Pb4V2O4(Se2O5)(SeO3)4 (Fdd2): calculated and measured properties

### Volume
| source | value | notes |
|---|---|---|
| BLYP | 17.82 Å³/atom | calculated |
| HSE06+D3 | 14.76 Å³/atom | calculated |
| HSE06 | 16.12 Å³/atom | calculated |
| SCAN | 15.09 Å³/atom | calculated |
| r2SCAN+D4 | 14.9 Å³/atom | calculated |
| revTPSS | 15.54 Å³/atom | calculated |
| LDA | 14 Å³/atom | calculated |
| PBE | 16.61 Å³/atom | calculated |
| r2SCAN | 15.29 Å³/atom | calculated |
| PBEsol | 15.05 Å³/atom | calculated |
| MS2 | 15.32 Å³/atom | calculated |
| vdW-DF2 | 16.52 Å³/atom | calculated |
| PBE0 | 16.05 Å³/atom | calculated |
| optB86b-vdW | 15 Å³/atom | calculated |
| expt. | 15.07 Å³/atom | 296 K, diffraction |